Calculated properties

compound & symmetry & system & theory & cell volume per atom [Å^3/atom] & experiment \\
\hline
theta-tantalum(III) nitride & - & +2.25% uniaxial strain along [1-100] & DFT (PBEsol) & 10.8 & unstrained TaN (P-6m2): volume 10.78 Å³/atom (diffraction) \\
BaCu2S2 & I4/mmm & - & DFT (PBEsol) & 18.3 & BaCu2S2 (Pnma): volume 19.67 Å³/atom (diffraction) \\
GaYN2 & P-4m2 & - & PET-OMAD-S (machine-learned potential) & 14.4 & - \\
NbTiN2 & P-6m2 & - & MACE-MPA-0 (machine-learned potential) & 10.2 & - \\
silver subfluoride (Ag2F) & - & - & r2SCAN meta-GGA & 14.8 & volume 14.56 Å³/atom (diffraction) \\
Li3Sb & Fm-3m & -0.8% uniaxial strain along [110] & DFT (PBEsol) & 17.0 & unstrained Li3Sb (Fm-3m): volume 17.64 Å³/atom (diffraction) \\
CsCl-type VRu & - & - & DFT (PBE) & 13.6 & volume 13.37 Å³/atom (diffraction) \\
L12 YIn3 & - & at 8 GPa & DFT (PBE) & 22.5 & YIn3 (Pm-3m) at ambient pressure: volume 24.33 Å³/atom (diffraction) \\
MoSi2-type Ti2Pd & I4/mmm & - & DFT-LDA & 15.1 & volume 16.00 Å³/atom (diffraction) \\
Ti & Fm-3m & -0.8% biaxial strain in the (111) plane & optB86b-vdW & 16.7 & unstrained Ti (P63/mmc): volume 17.66 Å³/atom (diffraction) \\
aluminum orthoniobate (AlNbO4) & C2/c & - & PET-OMAD-S (machine-learned potential) & 9.4 & - \\
MgZn2O3 & I-4m2 & +4.5% uniaxial strain along [001] & DFT (PBEsol) & 11.9 & - \\
cubic antiperovskite potassium auride oxide & - & - & DFT (PBEsol) & 28.2 & volume 28.78 Å³/atom (diffraction) \\
yttrium disilicide (YSi2) & P6/mmm & - & DFT-LDA & 18.1 & volume 17.71 Å³/atom (diffraction) \\
Cs2AgSbCl6 double perovskite & Fm-3m & +1.2% biaxial strain in the (111) plane & WC & 29.5 & unstrained Cs2AgSbCl6 (Fm-3m): volume 30.32 Å³/atom (213 K, diffraction) \\
AlBNP & P3m1 & - & DFT (PBE) & 11.6 & - \\
half-Heusler ScNiSb & F-43m & - & PBEsol+SOC & 18.3 & - \\
TiAgAl2 & P3m1 & - & MACE-MPA-0 (machine-learned potential) & 16.7 & - \\
half-Heusler NbRuSb & - & - & DFT-LDA & 18.8 & - \\
D022 niobium trialuminide & I4/mmm & +2% uniaxial strain along [110] & DFT (PBE) & 16.3 & - \\
Ru2Cu & P-3m1 & - & DFT (PBE) & 13.5 & - \\
potassium metatantalate (KTaO3) & Pm-3m & at 10 GPa & LAK & 12.4 & KTaO3 (Pm-3m) at ambient pressure: volume 12.69 Å³/atom (298 K, diffraction) \\
rhombohedral Al4C3 & R-3m & at 2 GPa & PET-OMat-S (machine-learned potential) & 11.5 & Al4C3 (R-3m) at ambient pressure: volume 11.42 Å³/atom (diffraction) \\
AlB2-type yttrium diboride & - & +2% uniaxial strain along [11-20] & MACE-MPA-0 (machine-learned potential) & 12.1 & unstrained YB2 (P6/mmm): volume 12.12 Å³/atom (diffraction) \\